Calculated properties

| crystal | symmetry | system | theory | work function φ [eV] | experiment |
|---|---|---|---|---|---|
| RuSb2O6(1 1 0) surface | P4_2/mnm | - | r2SCAN | 5.44 | - |
| Li3Cd(1 1 1) surface | Pm-3m | - | r2SCAN | 3.49 | - |
| VCr3Si(11-20) surface | R3m | - | r2SCAN | 4.72 | - |
| TbPbSn2 | P4/mmm | (110) surface | r2SCAN+rVV10 | 4.14 | - |
| FeRuSi4(1 0 1) surface | Cmce | without spin polarization | r2SCAN | 4.85 | - |
| Cu3Ge2Sb(10-11) surface | P6_3/mmc | - | r2SCAN | 4.70 | - |
| Lu4Sb3Se(2 0 1) surface | Cmmm | - | r2SCAN | 3.49 | - |
| Ca2PtInGaAs3(0001) surface | P-3m1 | - | r2SCAN+rVV10 | 4.60 | - |
| BaAg2P4(1 1 3) surface | Fddd | - | r2SCAN+rVV10 | 3.91 | - |
| fluorite-type cobalt disilicide(1 1 1) surface | Fm-3m | without spin polarization | r2SCAN | 5.24 | CoSi2 (Fm-3m): work function = 4.77 eV (photoemission in ultrahigh vacuum) |
| ScZr4Os5 | C2/m | (13-2) surface | r2SCAN | 3.53 | - |
| Cu2SCl(0001) surface | P-3m1 | - | r2SCAN | 6.01 | - |